Formula & Symmetry & System & Method & Result & experiment \\
\hline
monoclinic aluminum orthoniobate & - & - & PBEsol & a-axis lattice constant 12.15 Å; b lattice parameter 3.764 Å; unit-cell parameter c 6.474 Å; D$_{calc}$ 4.335 g/cc; mean distance to the closest neighbouring atom 1.859 Å; angle β between the conventional lattice vectors a and c 107.8 degrees & a = 12.156, b = 3.735, c = 6.489 Å (X-ray powder diffraction, on the paper's own axes) \\
NiGa2Se4 & I-42m & +1% biaxial strain in the (001) plane & PBE & a-axis lattice constant 5.509 Å; unit-cell parameter c 11.35 Å; D$_{calc}$ 4.957 g/cc; mean distance to the closest neighbouring atom 2.402 Å; smallest first-neighbour distance of selenium 2.375 Å; longest Se bond length in the first coordination shell 2.472 Å & - \\
tungsten sulfide selenide & - & sheet & PBE & a-axis lattice constant 5.625 Å; mean distance to the closest neighbouring atom 2.460 Å; geometric thickness (center to center of the outermost atoms) 3.463 Å & - \\
SnSiO$_4$ & C2, No. 5 & +1.2% biaxial strain in the (010) plane & PBE & a-axis lattice constant 9.253 Å; b lattice parameter 5.239 Å; unit-cell parameter c 9.285 Å; D$_{calc}$ 3.112 g/cc; mean distance to the closest neighbouring atom 1.770 Å; smallest first-neighbour distance of silicon 1.631 Å & - \\
HfTi$_3$O$_8$ & C2/m, No. 12 & +1% biaxial strain in the (100) plane & PBEsol & a-axis lattice constant 9.150 Å; b lattice parameter 6.088 Å; unit-cell parameter c 4.700 Å; D$_{calc}$ 5.709 g/cc; mean distance to the closest neighbouring atom 1.967 Å; smallest first-neighbour distance of titanium 1.946 Å & - \\
Ge$_2$Si$_5$C$_5$ & P3m1, No. 156 & at 1 GPa & r2SCAN+rVV10 & a-axis lattice constant 2.962 Å; unit-cell parameter c 19.46 Å; D$_{calc}$ 3.883 g/cc; mean distance to the closest neighbouring atom 1.907 Å; smallest first-neighbour distance of carbon 1.782 Å; longest C bond length in the first coordination shell 2.061 Å & - \\
Sc$_2$LaAlO$_6$ & R3, No. 146 & at 9 GPa & PBE & a-axis lattice constant 5.343 Å; unit-cell parameter c 14.11 Å; D$_{calc}$ 5.022 g/cc; mean distance to the closest neighbouring atom 2.004 Å; smallest first-neighbour distance of aluminum 1.930 Å; longest Al bond length in the first coordination shell 1.993 Å & - \\
NbVN$_2$ & P3m1, No. 156 & - & PBE & a-axis lattice constant 3.107 Å; unit-cell parameter c 5.722 Å; D$_{calc}$ 5.965 g/cc; mean distance to the closest neighbouring atom 1.909 Å & - \\
Ni$_2$PdIn$_3$ & Cmmm, No. 65 & at 6 GPa & r²SCAN & a-axis lattice constant 5.339 Å; b lattice parameter 9.066 Å; unit-cell parameter c 4.307 Å; D$_{calc}$ 9.051 g/cc; mean distance to the closest neighbouring atom 2.616 Å; smallest first-neighbour distance of palladium 2.630 Å & - \\
15R-ZnS & R3m & - & PBEsol & a-axis lattice constant 3.787 Å; unit-cell parameter c 46.47 Å; D$_{calc}$ 4.205 g/cc; mean distance to the closest neighbouring atom 2.320 Å; smallest first-neighbour distance of sulfur 2.319 Å; longest S bond length in the first coordination shell 2.325 Å & a = 3.82, c = 46.8 Å (15R, hexagonal axes); ZnS (wurtzite, P63mc): density 4.03 g/cm³ \\
BC8 germanium & - & at 1 GPa & PBEsol & a-axis lattice constant 6.915 Å; D$_{calc}$ 5.835 g/cc; mean distance to the closest neighbouring atom 2.452 Å; smallest first-neighbour distance of germanium 2.452 Å; longest Ge bond length in the first coordination shell 2.485 Å; relative volume change -1.462 % & Ge (BC8, Ia-3): a = 6.932 Å (298 K, metastable, recovered from high pressure, powder X-ray diffraction); Ge (δ, cubic, Ia-3): density 5846 kg/m³, or 5.846 g/cm³ (metastable, decompressed from high pressure) \\
WTiO$_4$ & P$\bar{4}$2$_1$m, No. 113 & +3% biaxial strain in the (001) plane & PBEsol & a-axis lattice constant 4.905 Å; unit-cell parameter c 5.572 Å; D$_{calc}$ 7.324 g/cc; mean distance to the closest neighbouring atom 1.980 Å; smallest first-neighbour distance of oxygen 1.974 Å; longest O bond length in the first coordination shell 2.101 Å & - \\